We ran r²SCAN on Fe2CoSe4 (space group C2/m, #12) and found that its energy of formation is -0.29 eV/atom. We ran PBE on Mg2Si (space group Cmcm, #63) and found that its volume is 19.3 Å³/atom. As measured, Mg2Si (Fm-3m) has a volume of 21.34 Å³/atom (diffraction). We ran HSE06 on Pd3MnO4 (space group Cmmm, #65) and found that its energy of formation is -0.87 eV/atom. We ran r²SCAN on Nb4Ta3B2C6 (space group R-3m, #166) and found that its energy of formation is -0.70 eV/atom. We ran HSEsol on GaAgSi2P4 (space group I-42m, #121) and found that its volume is 19.1 Å³/atom. We ran r²SCAN on Ba2CuOsO6 (space group I4/mmm) and found that its net moment is 0.26 μB/atom. When CoKAsO4 (space group R-3, #148) is calculated with r²SCAN+U, the gain of a spin spiral over the lowest collinear order is 0.0 meV per magnetic atom, the twist of the spin spiral is 0 ° per nm and the angle from collinear of the spiral's nearest spins that turn is 0.00 °. We ran r²SCAN on CoLi2S2 (space group Cm, #8) and found that its volume is 17.3 Å³/atom. When CrReO6 (space group P1) is calculated with r²SCAN, the bulk modulus is 36 GPa. When PbFCl-type SrBrF is calculated with r²SCAN, the density is 4.71 g/cm³ and the energy above competing phases is -60 meV/atom. We ran r²SCAN+rVV10 on ZnPrSb2 (space group P4/nmm, #129) and found that its energy of formation is -0.69 eV/atom. We ran r²SCAN+rVV10 on Fe(OH)Cl2·H2O (space group P21) and found that its energy of formation is -1.16 eV/atom.